| crystal | space group | system | expt. | method | remark | result |
|---|---|---|---|---|---|---|
| TaCo2 | Fd-3m | -3% uniaxial strain along [111] | unstrained TaCo2 (α, MgZn2 type, P63/mmc): density = 12.73 g/cm³ (X-ray density, X-ray diffraction); unstrained TaCo2 (MgCu2 type (C15), Fd-3m): a = 6.72 Å | PBEsol | - | unit-cell edge length a 6.614 angstrom; volumetric mass density 13.73 g/cc; average nearest-neighbor distance 2.434 angstrom; shortest Co nearest-neighbour distance 2.309 angstrom; longest Co–neighbour distance in the first coordination sphere 2.368 angstrom; mean lateral strain ε_lat 0.826 % |
| B₂PbS₄ | I422 | - | - | RS-DDH | - | calculated VBM–CBM gap 3.40 eV |
| beta-tin monosulfide | Cmcm | under biaxial strain of +3% in the (001) plane | unstrained SnS (orthorhombic, Pnma): band gap = 1.08 eV | HSE12s | - | calculated VBM–CBM gap 0.66 eV |
| YScO4 | Cm | +1% biaxial strain in the (001) plane, other dimensions held | - | DD-r²SCANH | - | calculated VBM–CBM gap 6.14 eV |
| lead hafnate (PbHfO₃) | Ima2 | - | - | HSE06 | - | effective mass of electrons 0.41 m₀ |
| Sb₂SnTe₄ | R3̄m | pressurized to 6 GPa | - | HSE06 | - | calculated VBM–CBM gap 0.00 eV |
| MgMo5Te8 | F-43m | - | - | r2SCAN | - | Poisson's ratio ν_H in the Hill approximation 0.369; longitudinal acoustic velocity (polycrystalline average) 4.143 km/s; transverse sound velocity v_t of the polycrystalline aggregate 1.887 km/s; Debye temperature Θ_D from the average sound velocity 211.6 K |
| Fe₄O₅ | Cmcm | - | a = 2.892, b = 9.798, c = 12.583 Å (Fe4O5-I, CaFe3O5-type orthorhombic, single crystal, 293 K, single-crystal XRD, on the paper's own axes) | r2SCAN | not the ground state | unit-cell edge length a 2.885 angstrom; lattice constant b 9.790 angstrom; c 12.58 angstrom; volumetric mass density 5.671 g/cc; average nearest-neighbor distance 2.031 angstrom |